Computed values

## rhombohedral vanadium niobium tantalum carbide (V$_{2}$Nb$_{3}$Ta$_{2}$C$_{7}$) in R3m, under uniaxial strain of -3% in the [0001] direction
r2SCAN results
volume per atom: 10 A^3/atom

## rhombohedral FeF$_{3}$
PET-OMat-S (machine-learned potential) results
remark: not the ground state
volume per atom: 14 A^3/atom
measured: volume 12.98 Å³/atom (diffraction)